According to PBEsol, rhombohedral ordered CdS₀.₆Se₀.₂Te₀.₂ (R3m) has a mean atomic volume of 27 Å³/atom.

Experiment gives YTaO4 (P2/c) a formation enthalpy of -2067 kJ/mol, or -3.571 eV/atom (M' monoclinic, powder, 298 K, oxide melt solution calorimetry with literature oxide enthalpies). According to PW91, M'-YTaO₄ has a formation energy per atom of -3.4 eV per atom.

At the LDA level, the (110) surface of zinc-blende GaN (F-43m) (11.1 Å film) (remark: doubtful: it includes the strain energy of another functional's geometry) shows a surface formation energy of 2.1 J/m2.

In experiments on bulk MgO (rock salt, Fm-3m), the band gap is 7.7 eV. At the HSE06@PBE level, a MgO(001) slab (film thickness 4.2 Å) shows a calculated band gap of 4.9 eV.

According to PBEsol, the (110) surface of Co2Ag (I4/mmm) (3.8 Å film) has a WF of 4.8 eV.

According to PBE, a slab model of the (110) surface of GaP (≈10 Å thick, P → Sb substitution at the outermost P sites) (remark: doubtful) has a density of states within about 0.2 eV of the Fermi energy of 0.055 states/eV per atom.

At the PBE level, a trigonal MgCd₂Te₃(11-20) slab (P3m1) (film thickness 9.3 Å) shows a calculated lowest direct bandgap of 1.683 eV.

At the PBEsol level, B substituting for C in Ti3AlC2 (P63/mmc) (8.33% B) shows a density of states within about 0.4 eV of the Fermi energy of 0.348 states/eV per atom.

At the WC level, the (010) surface of SnGeSi4 (Cm) (4.0 Å film, hydrogen-capped) shows an ionization potential (IP) of 5.0 eV.

According to PBE, a monoclinic Ag₂CuSn(100) slab (P2₁/m) (film thickness 4.9 Å) (remark: doubtful: it includes the strain energy of another functional's geometry) has a surface formation energy of 0.7 J/m2.

At the PBE level, monoclinic In₂S₂Se (C2) shows a bulk modulus of 67 GPa.

At the PBEsol level, the neutral V_{Na} defect in rhombohedral NaTiO₂ (R3m) (simulation box of 28 atoms) shows a density of states within about 0.4 eV of the Fermi energy of 0.449 states/eV per atom.